Calculations on TiVB4 [Immm] with DFT (PBEsol) (remark: without LO-TO splitting) yield a highest optical phonon frequency at Γ of 930 1/cm.

Experiment gives CO2 (alpha-CO2 (cubic), Pa-3) a highest zone-centre phonon of 2344 cm⁻¹ (film, 65 K, infrared transmission spectroscopy). Calculations on CO2 [Pa-3] (at 6 GPa) with PET-OMAD-S+D3(BJ) (machine-learned potential) (remark: without LO-TO splitting) yield a highest optical phonon frequency at Γ of 2400 1/cm.

In the lab, LuPO4 (I41/amd) at ambient pressure shows a highest zone-centre phonon of 1069 cm⁻¹ (single crystal, polarized micro-Raman at room temperature). Calculations on zircon-type LuPO4 (at a pressure of 8 GPa) with DFT (PBEsol) (remark: without LO-TO splitting) yield a highest optical phonon frequency at Γ of 1091 1/cm.

With DFT-LDA, we obtain for Heusler HfPd2Sn [Fm-3m] (remark: without LO-TO splitting) a highest optical phonon frequency at Γ of 149 1/cm.

With DFT (PBEsol), we obtain for Sn3As2SeS5 [P1] (under biaxial strain of -1% in the (010) plane) (remark: without LO-TO splitting) a highest optical phonon frequency at Γ of 343 1/cm.

With DFT (PBEsol), we obtain for ordered Cd0.5Zn0.5Se [I-42d] (remark: without LO-TO splitting) a highest optical phonon frequency at Γ of 217 1/cm.

Calculations on BAl4As4Sb [I-4m2] (+3% shear strain between [100] and [001]) with PET-OMAD-S+D3(BJ) (machine-learned potential) (remark: without LO-TO splitting) yield a highest optical phonon frequency at Γ of 560 1/cm.

With r2SCAN meta-GGA, we obtain for Ca2Rh3Ni [R-3m] (-2% uniaxial strain along [1-100]) (remark: without LO-TO splitting) a highest optical phonon frequency at Γ of 263 1/cm.

Calculations on Na3Ca3P2Sb [P-62m] (on the lattice of Na3Sr3P2Sb) with DFT (PBEsol) (remark: without LO-TO splitting) yield a highest optical phonon frequency at Γ of 219 1/cm.

As measured, Sn0.25Pb0.75Te (alloy, Fm-3m) has a highest zone-centre phonon of 35.7 cm⁻¹ (film, 300 K, infrared reflectivity). Calculations on Pb3SnTe4 [C2/m] with DFT-LDA (remark: without LO-TO splitting) yield a highest optical phonon frequency at Γ of 112 1/cm.

Calculations on MgAuZn2Se4 [I-42m] (+2.4% biaxial strain in (001), no Poisson relaxation) with r2SCAN meta-GGA (remark: without LO-TO splitting) yield a highest optical phonon frequency at Γ of 262 1/cm.

With DFT (PBEsol), we obtain for Ca3BrCl5 [Amm2] (remark: without LO-TO splitting) a highest optical phonon frequency at Γ of 232 1/cm.

With DFT (PBEsol), we obtain for Mg2CdZnO4 [P-4m2] (remark: without LO-TO splitting) a highest optical phonon frequency at Γ of 604 1/cm.

With r2SCAN meta-GGA, we obtain for ordered InAs0.75Sb0.25 [R3m] (remark: without LO-TO splitting) a highest optical phonon frequency at Γ of 219 1/cm.

Calculations on Al2InGa2As5 [Cm] (under biaxial strain of +2.4% in the (010) plane) with DFT (PBEsol) (remark: without LO-TO splitting) yield a highest optical phonon frequency at Γ of 341 1/cm.

With DFT (PBEsol), we obtain for Hf3NbN4 [I4/mmm] (remark: without LO-TO splitting) a highest optical phonon frequency at Γ of 548 1/cm.

With DFT (PBEsol), we obtain for LaYCo [Immm] (-0.8% uniaxial strain along [100]) (remark: without LO-TO splitting) a highest optical phonon frequency at Γ of 187 1/cm.

Calculations on SrCr2C2 [I4/mmm] (under biaxial strain of -1% in the (001) plane) with r2SCAN meta-GGA (remark: without LO-TO splitting) yield a highest optical phonon frequency at Γ of 578 1/cm.

Calculations on TaRuCoZn [F-43m] with r2SCAN meta-GGA (remark: without LO-TO splitting) yield a highest optical phonon frequency at Γ of 244 1/cm.

With DFT (PBEsol), we obtain for Be3Hg3S4Se2 [P3m1] (remark: without LO-TO splitting) a highest optical phonon frequency at Γ of 617 1/cm.

Calculations on PdNiSi [P4/nmm] with HSE06 hybrid DFT (remark: without LO-TO splitting) yield a highest optical phonon frequency at Γ of 437 1/cm.

With DFT (PBEsol), we obtain for ordered InAs0.4Sb0.6 [Imm2] (remark: without LO-TO splitting) a highest optical phonon frequency at Γ of 211 1/cm.

With DFT (PBEsol), we obtain for Ca4AuCu [I422] (remark: without LO-TO splitting) a highest optical phonon frequency at Γ of 194 1/cm.

With DFT (PBEsol), we obtain for NaKPdC2 [P3m1] (remark: without LO-TO splitting) a highest optical phonon frequency at Γ of 1832 1/cm.